{"compound": "Mg3NiO4 (magnesium nickel oxide)", "space_group": "P4/mmm, no. 123", "system": "temperature: 300, grain: 20", "method": "Boltzmann equation in r2SCAN+U", "average frequency-normalised phonon broadening at 300 K from r2SCAN+U Boltzmann transport calculations [%]": 0.89, "relative contribution of phonon coherences to the lattice thermal conductivity at 300 K (BTE, r2SCAN+U) [%]": 1.34}
{"compound": "CaCu3O4 (calcium copper oxide)", "space_group": "Pm-3n, no. 223", "method": "r2SCAN+U", "crystal density [g/cc]": 5.71}
{"compound": "Zr3Pd3Sb4 (zirconium palladium antimonide)", "space_group": "I-43d, no. 220", "method": "r2SCAN", "heat of formation [eV atom⁻¹]": -0.76}
{"compound": "WRuSi (tungsten ruthenium silicide)", "space_group": "Pnma, no. 62", "system": "(210) surface plane", "method": "r2SCAN", "electron work function [eV]": 4.83}
{"compound": "RbLuYSbO6", "space_group": "C2, no. 5", "method": "r2SCAN", "modulus of rigidity [GPa]": 36, "Young's modulus E [GPa]": 92}
{"compound": "CaCo2SiO6(131)", "space_group": "C2/m, no. 12", "system": "nonmagnetic calculation", "method": "r2SCAN+rVV10", "surface energy [J/m^2]": 1.48}
{"compound": "Ti-Mo-Ru compound TiMoRu2", "space_group": "Fm-3m, no. 225", "system": "(110) surface plane", "method": "PBEsol", "surface energy [J/m^2]": 2.20}
{"compound": "Na6Cd9TiSn2O18", "space_group": "C2, no. 5", "method": "HSE06", "cell volume per atom [Å^3/atom]": 12.5}
{"compound": "SnTe (tin telluride)", "space_group": "R3m, no. 160", "expt.": "SnTe (Fm-3m): shear modulus = 20.8 GPa (isotropic average of measured elastic constants), Young's modulus = 51.2 GPa (ultrasonic pulse echo)", "method": "r2SCAN", "modulus of rigidity [GPa]": 20, "Young's modulus E [GPa]": 50}
{"compound": "KBaSb", "space_group": "P63/mmc", "system": "temperature: 300", "method": "Boltzmann equation in PET-MAD, on a structure that the potential relaxed and DFT didn't", "directionally averaged lattice contribution to the thermal conductivity at 300 K (MLFF + BTE) [W/m·K]": 0.98, "MLIP-BTE lattice thermal conductivity κ_L in the best-conducting direction at 300 K [W/m·K]": 1.08, "lowest directional lattice thermal conductivity at 300 K from the Boltzmann transport equation with a machine-learning interatomic potential [W/m·K]": 0.92, "κ_L,max/κ_L,min at 300 K (MLIP, BTE)": 1.18, "average isotopically pure lattice thermal conductivity at 300 K (BTE, machine-learning potential) [W/m·K]": 0.98, "mean relative phonon linewidth at 300 K (BTE, machine-learning potential) [%]": 3.60}
{"compound": "La2RuIrB2", "space_group": "P21", "method": "PBEsol", "cell volume per atom [Å^3/atom]": 18.6}
{"compound": "tetragonal zircon BiVO4", "space_group": "I41/amd", "method": "r2SCAN+U", "modulus of rigidity [GPa]": 38, "Young's modulus E [GPa]": 103}
{"compound": "Be5Si2N6", "space_group": "Cm, no. 8", "system": "nonmagnetic calculation", "method": "HSE06", "calculated E_g [eV]": 4.09}
{"compound": "columbite-type NiV2O6", "space_group": "Pbcn", "method": "r2SCAN+U", "E_hull (compound itself excluded from the hull) [meV/atom]": 7}
{"compound": "ScZr4C4O", "space_group": "R3m, no. 160", "method": "r2SCAN", "heat of formation [eV atom⁻¹]": -1.43}
{"compound": "K3Ga3Sn12Ge8 (potassium gallium tin germanide)", "space_group": "Pm-3n, no. 223", "system": "(211) surface plane", "method": "r2SCAN", "surface energy [J/m^2]": 0.67}
{"compound": "SrTcO3 (strontium technetium oxide)", "space_group": "Pnma, no. 62", "system": "gap: HSE06, wavelength: 355, period: 100, width: 30, height: 150", "method": "r2SCAN with the gap of HSE06, with independent particles", "thin-film refractive index (n) at λ = 355 nm": 3.42, "optical constant k of the film at 355 nm": 1.74}
{"compound": "LiHf3N4 (lithium hafnium nitride)", "space_group": "I-43m, no. 217", "method": "r2SCAN", "heat of formation [eV atom⁻¹]": -1.79}
{"compound": "Rb4PbTiO6 (rubidium lead titanium oxide)", "space_group": "C2/m, no. 12", "method": "r2SCAN+U", "heat of formation [eV atom⁻¹]": -2.01}
{"compound": "Ac4As3 (actinium arsenide)", "space_group": "I-43d, no. 220", "method": "r2SCAN+rVV10", "heat of formation [eV atom⁻¹]": -1.40}
{"compound": "Ag2InBTe4", "space_group": "I-4, no. 82", "method": "r2SCAN", "cell volume per atom [Å^3/atom]": 29.1}
{"compound": "Na2CuAuO4", "space_group": "P2/m", "system": "temperature: 300", "method": "Boltzmann equation in PET-MAD, on a structure that the potential relaxed and DFT didn't", "coherence (tunnelling) conductivity normalised to total κ_L at 300 K (BTE, MLIP force constants) [%]": 3.30, "relative contribution of four-phonon processes to the scattering of heat-carrying modes at 300 K, from the Boltzmann transport equation with a machine-learned potential [%]": 10.0, "κ-weighted median phonon MFP (MLIP, BTE, 300 K) [nm]": 14.8, "lattice contribution to the a-axis thermal conductivity at 300 K (MLFF + BTE) [W/m·K]": 2.45, "b-axis lattice thermal conductivity at 300 K (machine-learned interatomic potential, phonon BTE) [W/m·K]": 24.20, "κ_L along c at 300 K (MLIP-BTE) [W/m·K]": 4.05}
{"compound": "Lu2Si2O7", "space_group": "P2_1/c, no. 14", "expt.": "Lu2Si2O7 (C2/m): optical gap = 7.15 eV (10 K, exciton peak in synchrotron VUV luminescence excitation)", "method": "HSE06", "calculated E_g [eV]": 6.65}
{"compound": "Sr3Sn2O7 (strontium tin oxide)", "space_group": "Cmc2_1, no. 36", "method": "r2SCAN", "crystal density [g/cc]": 5.96, "E_hull (compound itself excluded from the hull) [meV/atom]": 0, "cohesive energy [eV atom⁻¹]": 5.23}